Calculated properties

ilmenite-type CaSnO3 by BLYP → computed energy gap 3.2 eV [experimental value: band gap = 4.4 eV (powder, optical absorption)]
monoclinic Cs2K2OsO4 (C2/m, No. 12), (010) face, film 9.6 angstroms in thickness by r2SCAN+D3(BJ) → valence band maximum below the vacuum level 2.4 eV
orthorhombic SrO2 (Immm, No. 71), (100) face, film 10.5 angstroms in thickness by optB88-vdW → conduction band minimum below the vacuum level 1.6 eV
C15 TaV2 (Fd-3m), In substituting for Ta, 1 in 8 by DFT-PBEsol → ΔE_sub 0.9 eV
monoclinic MoInO4 (P21/c, No. 14), N_{O} (site 1 of 4), 1 out of 32 by DFT-r2SCAN → total magnetic moment per cell 7 Bohr magnetons, largest local magnetic moment (spin contribution) 0.637 Bohr magnetons
tetragonal Sc2RuCo (P4/mmm, No. 123), Mn_{Co}, 1 out of 8 by DFT-PBEsol → ΔE_sub 0.8 eV
tetragonal HfTiNbPd (P4mm, No. 99), (110) face, film 11.5 angstroms in thickness by DFT-HSE06 → mean density of states in a window of roughly ±0.2 eV centred on EF 0.811 states/eV per atom
Ti4NbCN4 (R-3m) by r2SCAN+SOC → mean density of states in a window of roughly ±0.4 eV centred on EF 0.370 states/eV per atom
tetragonal MgYSn2 (P4/mmm, No. 123) by HISS → mean density of states in a window of roughly ±0.4 eV centred on EF 0.415 states/eV per atom
orthorhombic La2Cu3AuAs4 (C222, No. 21), Mn_{Cu} (4-fold site), 1 out of 9 by DFT-r2SCAN → mean density of states in a window of roughly ±0.4 eV centred on EF 0.277 states/eV per atom, spin polarisation in the vicinity of the Fermi level -21.66 %, total magnetic moment per cell 4.436 Bohr magnetons, largest local magnetic moment (spin contribution) 4.089 Bohr magnetons
monoclinic IrCo3Te8 (C2/m, No. 12), free-standing 2D crystal, 1 monolayer by SevenNet-l3i5 (machine-learned potential) (remark: doubtful: it includes the strain energy of another functional's geometry) → E_form -0.2 eV per atom
D019 Fe3Ga, Ag_{Ga}, 1 out of 6 by DFT-PBEsol → mean density of states in a window of roughly ±0.4 eV centred on EF 0.923 states/eV per atom, spin polarisation in the vicinity of the Fermi level -5.40 %, total magnetic moment per cell 39.09 Bohr magnetons, largest local magnetic moment (spin contribution) 2.249 Bohr magnetons